DFT results

compound  symmetry  case  lab value  method  remark  result
BiSb5SeTe8  P1, No. 1  -  -  LDA  -  calculated widest band gap in the vicinity of the Fermi level 0.223 eV; calculated E_LUMO − E_HOMO 0.223 eV
AgPt5Si  P4/mmm, No. 123  As_Si, site fraction 1/4  -  PET-OMat-S (machine-learned potential)  -  energy of substitution 1.40 eV
Ag2GaZnZr12  Fm-3, No. 202  -  -  GGA-PBEsol  -  volume 20.2 Å³/atom
LuGe  P21/m  -  -  GGA-PBEsol  -  volume 20.4 Å³/atom
InKO2 (11-20) surface  P63/mmc, No. 194  thickness t = 5.0 Å  -  HSE06  -  IP 5.10 eV
CoIr7  Fm-3m, No. 225  -  -  LDA  -  DOS near EF (about ±0.4 eV) 1.215 states/eV per atom; max. atomic spin moment ms 0.005 μ_B
Ir2Pt  -  thin film exposing the (010) face, approximately 12 Å thick  -  PBEsol+SOC  -  electron work function 5.68 eV
Fe7Pt  Im-3m, No. 229  V_Fe^0 (next to 6 Fe and 2 Pt), supercell of 32 atoms  -  r²SCAN  -  average outward relaxation of the first-neighbor shell around the defect -0.071 angstrom; largest displacement of a host atom 0.076 angstrom
Al2AsIn3P4  C2, No. 5  -  -  PET-OMAD-S (machine-learned potential)  -  Debye temperature from elastic wave velocities 322.9 K
BGa2P3  Cm, No. 8  -  -  LDA  doubtful: it includes the strain energy of another functional's geometry  E_f -0.27 eV/atom
CaGePtSi2  I4mm, No. 107  -  -  GGA-PBEsol  -  bulk elastic modulus 105 GPa
Al2LaNiRh (1 0 0) surface  P4/nmm, No. 129  thickness t = 8.5 Å  -  GGA-PBEsol  -  electron work function 3.85 eV
AuSbTe  C2/c, No. 15  P_Te, site fraction 1/12  -  r²SCAN  -  calculated widest band gap in the vicinity of the Fermi level 0.423 eV; calculated E_LUMO − E_HOMO 0.000 eV
Ba3O9SrTa2  P-3m1, No. 164  Zn_Ta, site fraction 1/4  -  HSE06  doubtful: it includes the strain energy of another functional's geometry  energy of substitution 12.60 eV
La2Pd3InSi4  P-4m2  neutral Pd-on-La antisite, 30-atom cell  -  GGA-PBEsol  -  DOS near EF (about ±0.4 eV) 0.375 states/eV per atom
orthorhombic CuO2Sr (1 0 0) surface  -  thickness t = 5.4 Å  bulk CuO2Sr (Cmcm): band gap = 1.42 eV (single crystal, 300 K, polarized absorption)  GGA-PBEsol  -  calculated electronic band gap 0.00 eV
O4TiZr (0 1 0) surface  P2/c, No. 13  thickness t = 5.1 Å  bulk O4TiZr (alloy, Pbcn): band gap = 3.65 eV (diffuse reflectance at room temperature)  PBEsol+U  -  calculated min. direct gap 3.919 eV
Rh4PtAl5  P4/mmm  neutral Al vacancy (site 2 of 3), 40-atom cell  -  r²SCAN  -  DOS near EF (about ±0.4 eV) 0.292 states/eV per atom
Au3BiPd12  P4/mmm, No. 123  Au_Pd^0 (site 1 of 5), 32-atom supercell, elemental reference states  -  r²SCAN  -  formation energy -0.14 eV
Rb2ScSe4Y  P2/m, No. 10  -  -  r²SCAN  -  a-axis lattice constant 7.146 angstrom; lattice parameter b 4.125 angstrom; unit-cell parameter c 8.269 angstrom
Al8La3Sr  Cm, No. 8  La_i^0, supercell of 36 atoms  -  AM05  -  DOS near EF (about ±0.4 eV) 0.555 states/eV per atom
LaZr8  I4/mmm, No. 139  -  -  HSE06  -  DOS near EF (about ±0.2 eV) 1.099 states/eV per atom
MoRhZr2  P4/mmm, No. 123  Zr_Rh^0, 32-atom supercell, elemental reference states  -  vdW-DF3-opt2  doubtful: it includes the strain energy of another functional's geometry  formation energy 1.97 eV
K4Sb2Zn (10-10) surface  R-3m, No. 166  thickness t = 5.1 Å  -  r2SCAN+D3(BJ)  -  IP 1.92 eV
Mg2Sc6N  Fm-3m  (111) surface, 15.7 Å film  -  HISS  -  DOS near EF (about ±0.2 eV) 0.609 states/eV per atom
t-O2Zr  -  Rh_Zr, site fraction 1/16  undoped O2Zr (tetragonal, P42/nmc): band gap = 5.8 eV  vdW-DF-C09  doubtful  calculated widest band gap in the vicinity of the Fermi level 1.540 eV
Cu4InPb5Ti6  Amm2, No. 38  -  -  HSE06  -  DOS near EF (about ±0.4 eV) 0.501 states/eV per atom
Ge13Sn3  Cm, No. 8  V_Sn^0 (site 2 of 3), Sn-rich case, periodic cell with 32 atoms  -  PET-OMat-S (machine-learned potential)  -  formation energy 1.58 eV
Ni3Pd2  Pm, No. 6  -  -  EAM (force field)  -  bulk elastic modulus 154 GPa
NiRb2S2  Immm, No. 71  -  -  PET-OMat-S (machine-learned potential)  -  volume 25.5 Å³/atom
B2FeNi3  C2, No. 5  Fe_Ni^0 (next to 4 B, 1 Fe and 10 Ni), supercell of 36 atoms  -  r²SCAN  -  DOS near EF (about ±0.4 eV) 0.566 states/eV per atom; spin polarisation in the vicinity of the Fermi level -35.85 %; M_tot per cell 19.82 μ_B; max. atomic spin moment ms 2.509 μ_B
GaInO4Zn  R3m, No. 160  -  GaInO4Zn (R-3m): band gap = 3.27 eV (powder, optical gap)  HSE06  -  calculated widest band gap in the vicinity of the Fermi level 2.969 eV; calculated E_LUMO − E_HOMO 2.969 eV